Formula & Space group & Case & Method & Remark & Calculated energy gap [eV] & observed \\
\hline
AlInTeS5 & P1 & on the lattice of InGaTeS5 & TM & - & 1.8 & - \\
ZnN$_{6}$ & C2 & +1% strain applied along the [100] axis & DD-RSH-CAM & - & 7.0 & - \\
SrTa$_{2}$O$_{6}$ & P4/mmm & - & HSE & - & 3.6 & SrTa2O6 (Pnma): band gap = 4.4 eV (powder, diffuse-reflection absorption spectroscopy) \\
ordered Ge$_{0.5}$Si$_{0.5}$C & P-4m2 & (001) biaxial strain, ε = -1.2% & HSE & - & 2.2 & - \\
Cs$_{2}$RbAsF$_{6}$ & Fm-3m & [110] axis strained by +1.6%, remaining dimensions unchanged & HSE & - & 5.7 & - \\
Cu2ZnHfS4 & I-42m & +1.6% biaxial strain in the (001) plane & HSE12s+SOC & - & 2.4 & - \\
NaCl-type CsI & - & - & MVS & - & 5.2 & CsI (Pm-3m): band gap = 6.2 eV \\
α-Ti & P6$_{3}$/mmc & -2.4% strain applied along the [1-100] axis & HSE & - & 0.0 & unstrained Ti (P63/mmc): band gap = 0 eV (a metal, no gap) \\
SnSe & P2$_{1}$/m & - & LDA & doubtful: the gap is so narrow that the bands may be crossed or inverted & 0.1 & SnSe (orthorhombic distorted rocksalt): band gap = 0.9 eV \\
ZnPbO3 & R-3 & - & r²SCAN & - & 0.4 & - \\
MgP2O6 & P-31m & - & MS-PBEl & - & 6.6 & - \\
CaZn$_{5}$As$_{4}$ & P-3m1 & - & LDA & - & 0.0 & - \\
Ga$_{6}$Se$_{5}$S & P3m1 & +0.8% strain applied along the [1-100] axis & HSE06+D3(BJ) & - & 1.7 & - \\
Sm$_{2}$ZnAl & P4/mmm & - & HSE & - & 0.0 & - \\
Al7P2As3Sb2 & R3m & -3% biaxial strain in the (10-10) plane & PBE0-1/3 & - & 1.6 & - \\
PbPdPt$_{2}$O$_{6}$ & Cmmm & - & GGA-PBEsol & - & 0.0 & - \\
CSi$_{3}$ & P-3m1 & - & revTPSS & - & 0.0 & - \\
ordered RuAl$_{0.75}$In$_{2.25}$ & P1 & (001) biaxial strain, ε = +1.2% & rev-vdW-DF2 & - & 0.0 & - \\
AuScS$_{2}$ & R-3m & - & HSE & - & 2.1 & - \\
NaInS$_{2}$ & R-3m & - & HSE & - & 2.8 & band gap = 2.3 eV \\
In$_{4}$PAsSb$_{2}$ & Pmm2 & (001) biaxial strain, ε = +0.5% & HSE & - & 0.4 & - \\
Be$_{2}$SnSiAs$_{4}$ & I-4 & (110) biaxial strain, ε = +0.8% & HSE & - & 1.3 & - \\
Ba$_{2}$AgSbO$_{6}$ & I4/m & - & GGA-PBEsol & - & 0.9 & - \\
YRhH$_{6}$ & R-3m & - & LDA & - & 0.9 & - \\
Co$_{3}$Ag$_{2}$Ni$_{3}$ & P3m1 & - & LDA & - & 0.0 & - \\
IrAlO$_{4}$ & I4$_{1}$md & - & HSE & - & 0.0 & - \\
Bi$_{2}$Te$_{5}$ & C2/m & - & SCAN0 & doubtful & 1.2 & - \\
Mg$_{3}$SeS$_{2}$ & Cmcm & - & GGA-PBEsol & - & 3.0 & - \\
WPtS$_{3}$Se & Cm & - & HSE & - & 0.0 & - \\
BaNi$_{2}$As$_{2}$ & P-3m1 & - & r²SCAN & - & 0.0 & BaNi2As2 (phase not stated): band gap = 0 eV (a metal, no gap) \\
Lu$_{2}$NSeF & C2/m & - & HSE & - & 2.8 & - \\
LaNiCuSi$_{2}$ & I-4m2 & using the ZrNiCuSi$_{2}$ cell parameters & WC & - & 0.0 & - \\